orthorhombic chromium antimony trisulfide in #62
functional: r2SCAN meta-GGA
theoretical energy gap: 1.14 eV
expt.: band gap 0.9 eV (resistivity against temperature)

rhombohedral sodium silver iodide NaAgI₂ in #166
functional: r2SCAN meta-GGA
mass density: 3.81 g/cm³
formation energy with respect to competing phases: 115 meV/atom
cohesive energy: 2.40 eV/atom

tetragonal gadolinium chromium germanide GdCr₂Ge₂ in #139
functional: r2SCAN meta-GGA
formation energy from the elements: -0.50 eV/atom

Sc2V3Ru in R-3m
functional: GGA-PBEsol
net magnetic moment μ: 0.00 μB/atom

Ag2ICl in R32
functional: r2SCAN meta-GGA
net magnetic moment μ: 0.00 μB/atom

LuYO3 in R-3
functional: r2SCAN+U
V/N: 14.1 Å³/atom

orthorhombic nickel indium fluoride NiInF₄ in #38
functional: r2SCAN+U
formation energy from the elements: -2.29 eV/atom

orthorhombic Co(OH)₂F in #19
functional: r2SCAN+U+rVV10
formation energy from the elements: -1.35 eV/atom